Computed values

Formula	Space group	System	Theory	Remark	Result	measured
Rb4KF5	I4/m	Cs substituting for Rb, 1 in 12	r²SCANh	-	theoretical widest gap near the Fermi level 7.277 eV; theoretical gap between filled and empty levels 7.277 eV	-
In4AlPSb4	Cm	-	r²SCAN	-	theoretical widest gap near the Fermi level 0.359 eV; theoretical gap between filled and empty levels 0.359 eV	-
HfPt2S6	R-3	Zr_Hf center, substituted fraction x = 1/4	HSE06+D3(BJ)	-	theoretical widest gap near the Fermi level 2.163 eV; theoretical gap between filled and empty levels 2.163 eV	-
wurtzite ZnO	P6_3mc	Bi_Zn center, substituted fraction x = 1/24	r²SCAN+rVV10	-	theoretical widest gap near the Fermi level 1.623 eV; theoretical gap between filled and empty levels 0.000 eV	undoped ZnO (P63mc): band gap 3.2 eV (300 K)
HfZr2S6	-	Bi_Hf center in a sheet, substituted fraction x = 1/4	r²SCAN	-	theoretical widest gap near the Fermi level 1.732 eV; theoretical gap between filled and empty levels 0.000 eV	-
HfGe3O8	P2/m	neutral Li_i center, 48 atoms/cell	HSE06	-	theoretical widest gap near the Fermi level 3.422 eV; theoretical gap between filled and empty levels 0.000 eV	-
Be2Zn2STe3	P-4m2	neutral Vac_Te center (next to 4 Zn), 32 atoms/cell	HSE06	-	theoretical widest gap near the Fermi level 1.606 eV; theoretical gap between filled and empty levels 1.606 eV	-
BaCO3	Ama2	-	RS-DDH	-	theoretical widest gap near the Fermi level 7.996 eV; theoretical gap between filled and empty levels 7.996 eV	-
KGa3	F222	-	HISS	-	theoretical widest gap near the Fermi level 0.650 eV; theoretical gap between filled and empty levels 0.650 eV	-
Ba3ZnN2O	P4/mmm	As_N center, substituted fraction x = 1/8	PBEsol	-	theoretical widest gap near the Fermi level 0.640 eV; theoretical gap between filled and empty levels 0.640 eV	-
orthorhombic SnS	Pnma	-	rev-vdW-DF2	-	theoretical widest gap near the Fermi level 1.000 eV; theoretical gap between filled and empty levels 1.000 eV	band gap 1.09 eV (orthorhombic, 300 K, direct)
trigonal silver fulminate (AgNCO)	R-3	As substituting for C, 1 in 6	HSE06	-	theoretical widest gap near the Fermi level 2.361 eV; theoretical gap between filled and empty levels 2.361 eV; net spin moment of the cell 1 μB; largest spin moment on one atom 0.307 μB	-
Al3AsSb2	P6_3mc	neutral Vac_Al center (next to 3 As and 1 Sb), 48 atoms/cell	HSE06	doubtful: the run may have ended in a false, metastable or unconverged electronic or spin state	theoretical widest gap near the Fermi level 0.680 eV; theoretical gap between filled and empty levels 0.000 eV; net spin moment of the cell 0.500 μB; largest spin moment on one atom 0.051 μB	-
β1-K2ThF6	-	-	HSE06	-	theoretical widest gap near the Fermi level 8.868 eV; theoretical gap between filled and empty levels 8.868 eV	-
LiTaCoAl	F-43m	-	DD-RSH-CAM	doubtful: the cells may be in different spin or electronic states, so their differences needn't come from the stated change	theoretical widest gap near the Fermi level 1.006 eV; theoretical gap between filled and empty levels 1.006 eV	-
cotunnite HfO2	Pnma	Co_Hf center, 25% Co substitution	evGW0@r²SCAN	doubtful: the cells may be in different spin or electronic states, so their differences needn't come from the stated change	theoretical widest gap near the Fermi level 1.783 eV; theoretical gap between filled and empty levels 1.783 eV	undoped HfO2 (P21/c): band gap 5.9 eV